When Li6BeO4 (P-4m2) is calculated with hybrid DFT (HSE06), the calculated minimum direct band gap is 6.80 eV.
When LiCa2C3H (P4/mbm) is calculated with hybrid DFT (HSE06), the calculated minimum direct band gap is 2.35 eV.
We ran hybrid DFT (HSE06) on NaYO2 (P63/mmc) and found that its calculated minimum direct band gap is 5.66 eV, its density ρ is 4.26 g/cm3 and its decomposition energy ΔE_d (compound minus competing phases) is 33 meV per atom.
We ran hybrid DFT (HSE06) on α-SnSe (Pnma) and found that its calculated minimum direct band gap is 1.02 eV. When it is measured, the smallest direct gap is 1.07 eV (orthorhombic (GeS-type, Pnma), single crystal, 20 K, photoreflectance).
When Ba3I5Cl (Imm2) is calculated with r2SCAN+rVV10, the calculated minimum direct band gap is 3.91 eV.
When ordered Li2ZnTe1.5Se0.5 (Fmm2) is calculated with hybrid DFT (HSE06), the calculated minimum direct band gap is 2.08 eV and the density ρ is 4.35 g/cm3.
When SrPb2F6 (Immm) is calculated with hybrid DFT (HSE06), the calculated minimum direct band gap is 6.25 eV, the density ρ is 6.62 g/cm3 and the decomposition energy ΔE_d (compound minus competing phases) is 0 meV per atom.
We ran hybrid DFT (HSE06) on La4PoO4Se (P4/mmm) and found that its calculated minimum direct band gap is 2.44 eV.
We ran hybrid DFT (HSE06) on MgTi2O2(PO4)2 (P21/c) and found that its calculated minimum direct band gap is 5.18 eV. Experiment gives MgTi2O2(PO4)2 (P21/c) a band gap of 3.37 eV (powder, diffuse reflectance).
We ran hybrid DFT (HSE06) on Zn2P2S6 (C2/m) and found that its calculated minimum direct band gap is 3.60 eV.
We ran DFT (PBE) on ordered Ba0.5Sr0.5In2P2 (P-3m1) and found that its calculated minimum direct band gap is 0.08 eV.
We ran hybrid DFT (HSE06) on ordered CdSe0.5S0.5 (Pmc21) and found that its calculated minimum direct band gap is 1.79 eV, its density ρ is 5.12 g/cm3 and its decomposition energy ΔE_d (compound minus competing phases) is 4 meV per atom.
When KNaMg2H3F3 (R-3m) is calculated with hybrid DFT (HSE06), the calculated minimum direct band gap is 4.95 eV.
When Be(N3)Br (C2/c) is calculated with r2SCAN+rVV10, the calculated minimum direct band gap is 4.37 eV.
When double perovskite Cs2LiLuCl6 is calculated with hybrid DFT (HSE06), the calculated minimum direct band gap is 6.72 eV.
We ran hybrid DFT (HSE06) on Rb2PdI2Br4 (I4/mmm) and found that its calculated minimum direct band gap is 1.31 eV.
When AgGe2P3 (Cc) is calculated with hybrid DFT (HSE06), the calculated minimum direct band gap is 0.64 eV.
We ran hybrid DFT (HSE06) on WMoTe3Se (Pm) and found that its calculated minimum direct band gap is 1.19 eV.
We ran r2SCAN+U on α-Sr2VO4 and found that its calculated minimum direct band gap is 1.01 eV. As measured, Sr2VO4 (I4/mmm) has a band gap of 0.2 eV (film, optical conductivity).
We ran hybrid DFT (HSE06) on La2ThO4Se (P4/mmm) and found that its calculated minimum direct band gap is 3.52 eV.
When TiTaN3 (R3c) is calculated with hybrid DFT (HSE06), the calculated minimum direct band gap is 2.25 eV.
We ran r2SCAN+rVV10 on CuZn3Te3Br (R3m) and found that its calculated minimum direct band gap is 1.15 eV.
We ran hybrid DFT (HSE06) on Ga2AsSeI (Pmn21) and found that its calculated minimum direct band gap is 1.56 eV.
We ran hybrid DFT (HSE06) on brannerite CeTi2O6 and found that its calculated minimum direct band gap is 3.90 eV. Experiment gives CeTi2O6 (C2/m) a band gap of 2.7 eV.
When KBaCo2O4 (I-4) is calculated with r2SCAN+U, the calculated minimum direct band gap is 0.91 eV.
We ran hybrid DFT (HSE06) on Cs2BeInBr5 (I4/mcm) and found that its calculated minimum direct band gap is 4.09 eV.
We ran hybrid DFT (HSE06) on Cs2MgH4 (Pnma) and found that its calculated minimum direct band gap is 4.88 eV.
We ran r2SCAN+rVV10 on δ-ZnCl2 and found that its calculated minimum direct band gap is 4.61 eV.
When SrZn2N2 (P-3m1) is calculated with hybrid DFT (HSE06), the calculated minimum direct band gap is 1.66 eV. When SrZn2N2 (P-3m1) is measured, the band gap is 1.6 eV (powder).
We ran hybrid DFT (HSE06) on Li2CuTaO4 (P21/c) and found that its calculated minimum direct band gap is 3.67 eV.
We ran hybrid DFT (HSE06) on ThAgPO (P4/nmm) and found that its calculated minimum direct band gap is 0.73 eV.
We ran hybrid DFT (HSE06) on KNaTiO3 (I4mm) and found that its calculated minimum direct band gap is 4.37 eV.